[r2SCAN+SOC] CaCuPtGe2 in I-4m2 (remark: doubtful: it includes the strain energy of another functional's geometry): ΔHf = -0.59 eV per atom
[DFT (r2SCAN)] MgZr₃Pt₂PdAl₂(010) in No. 38, film 12.4 angstroms in thickness: surface energy σ = 2.13 J/m^2
[DFT (PBEsol)] Ag₂SnBiTe₄ in No. 10, Bi-site Si (SiBi), sublattice concentration 1/4 (remark: doubtful): density of electronic states g(E) within roughly 0.4 eV on either side of the Fermi level = 0.360 states/eV per atom
[hybrid DFT (HSE06)] La₂LuScO₆(112̄0) in No. 187, film 5.6 angstroms in thickness: electron affinity χ = 1.32 eV
[HISS] In6GaN7 in R-3, Y substituting for In, 1 in 12: calculated largest energy gap near the Fermi level = 2.323 eV, calculated energy of the lowest unoccupied state relative to the highest occupied state = 2.323 eV
[DFT (PBEsol)] WVO4 in P-421m, (001) surface, 11.1 Å film (remark: doubtful: the cell isn't fully relaxed): surface energy σ = 1.91 J/m^2
[DFT (r2SCAN)] ScAg₈ in No. 139: density of electronic states g(E) within roughly 0.4 eV on either side of the Fermi level = 0.471 states/eV per atom
[vdW-DF2] Mg₂Rh₆C(111) in No. 225, film 4.5 angstroms in thickness: density of electronic states g(E) within roughly 0.2 eV on either side of the Fermi level = 1.249 states/eV per atom
[mBEEF] cubic BaNbO₃ (remark: doubtful): density of electronic states g(E) within roughly 0.4 eV on either side of the Fermi level = 0.294 states/eV per atom
[DFT (r2SCAN)] BaPdZn₂(112̄0) in No. 160, film 4.4 angstroms in thickness: density of electronic states g(E) within roughly 0.2 eV on either side of the Fermi level = 0.602 states/eV per atom
[DFT (PBEsol)] Ca5Bi3 in P63/mcm, neutral Bi vacancy, 32-atom cell, Ca-rich: defect formation energy = 0.60 eV
[hybrid DFT (HSE06)] Ti₃WNi₂(110) in No. 123, film 4.4 angstroms in thickness (remark: doubtful: it includes the strain energy of another functional's geometry): surface energy σ = 2.18 J/m^2
[DFT (PBEsol)] Sc₂MoSi₂(100) in No. 127, film 6.7 angstroms in thickness: surface energy σ = 2.41 J/m^2
[DFT (PBEsol)] La₂Sc₂O₄SeS in No. 38: ΔHf = -3.06 eV per atom
[DFT (r2SCAN)] Hf₄Cu₄Ge₂Si₂Bi₃Sb in No. 42: crystallographic density Dx = 10.41 g/cm³, mean NN distance = 2.719 Å, lattice parameter a = 7.664 Å, cell parameter along the b axis = 7.666 Å, unit-cell parameter c = 20.83 Å, mean nearest-neighbour (NN) distance of antimony for a coordination number of 8 = 2.805 Å
[hybrid DFT (HSE06)] Ga₃Al₂N₅ in No. 44, Ga-site Cd (CdGa) (site 1 of 2), sublattice concentration 1/15: calculated largest energy gap near the Fermi level = 2.773 eV, calculated energy of the lowest unoccupied state relative to the highest occupied state = 0.518 eV, net magnetic moment of the simulation cell (spin only) = 1 μB, largest local magnetic moment (spin contribution) = 0.339 μB; vs measured: Al0.4Ga0.6N (alloy, wurtzite, P63mc): band gap 4.22 eV (film, 295 K, optical transmission)
[GAM] Hf2NiCu3Al2 in P3m1: density of electronic states g(E) within roughly 0.2 eV on either side of the Fermi level = 0.469 states/eV per atom
[DFT (PBEsol)] FrCuF₃(100) in No. 140, film 9.9 angstroms in thickness (remark: doubtful): vacuum work function = 5.85 eV
[DFT (r2SCAN)] TiPd₆In in No. 123, Ti-site Nb (NbTi), sublattice concentration 1/4: lattice parameter a = 3.953 Å, unit-cell parameter c = 7.896 Å, average bond length at the dopant site (12 nearest neighbors) = 2.757 Å, change in average atomic volume = 0.394 %
[DFT (r2SCAN)] Sr₂Ga₃ in No. 15, Ga-site Ge (GeGa) (site 3 of 3), sublattice concentration 1/18: lattice parameter a = 4.788 Å, cell parameter along the b axis = 26.83 Å, unit-cell parameter c = 4.317 Å, average bond length at the dopant site (2 nearest neighbors) = 2.576 Å, change in average atomic volume = -0.546 %
[r2SCAN+SOC] LaRhP in No. 109, P-site Sb (SbP), sublattice concentration 1/10 (remark: doubtful: it includes the strain energy of another functional's geometry): substitution energy = 1.09 eV
[hybrid DFT (HSE06)] Zn₂AlNO₂ in No. 36: calculated largest energy gap near the Fermi level = 3.316 eV, calculated energy of the lowest unoccupied state relative to the highest occupied state = 3.316 eV
[DFT (PBEsol)] BaCoTe₂O₈(100) in No. 12, film 8.4 angstroms in thickness: largest local magnetic moment (spin contribution) = 1.788 μB
[hybrid DFT (HSE06)] Zr₃CoNiSi₃ in No. 38: density of electronic states g(E) within roughly 0.4 eV on either side of the Fermi level = 0.424 states/eV per atom
[MS-PBEl] Sc₃SiSe₂(010) in No. 71, film 10.8 angstroms in thickness: density of electronic states g(E) within roughly 0.2 eV on either side of the Fermi level = 0.281 states/eV per atom
[HSE12s] Ba₄As₂ClI in No. 10, Cl-site S (SCl), sublattice concentration 1/4: calculated largest energy gap near the Fermi level = 1.039 eV, calculated energy of the lowest unoccupied state relative to the highest occupied state = 0.528 eV, net magnetic moment of the simulation cell (spin only) = 1 μB, largest local magnetic moment (spin contribution) = 0.509 μB
[hybrid DFT (HSE06)] Mn2Ag2AlS6 in C2/m: calculated band-gap energy = 0.00 eV
[DFT (r2SCAN)] Co₄PtNi₁₅ in No. 123: density of electronic states g(E) within roughly 0.4 eV on either side of the Fermi level = 1.083 states/eV per atom, DOS spin polarization near EF = -72.71 %, largest local magnetic moment (spin contribution) = 2.052 μB
[WC] Al₅NAs₄(010) in No. 8, film 7.7 angstroms in thickness (remark: doubtful: it includes the strain energy of another functional's geometry): surface energy σ = 0.68 J/m^2
[r2SCAN+D3(BJ)] NbMoWSSe₅ in No. 8: ΔHf = -0.84 eV per atom
[MACE-MPA-0 (machine-learned potential)] HfZrSi4C6 in Cm: bulk modulus B0 = 167 GPa
[DFT (r2SCAN)] Li₃PrSb₂ in No. 164: magnetic moment = 0.35 Bohr magnetons per atom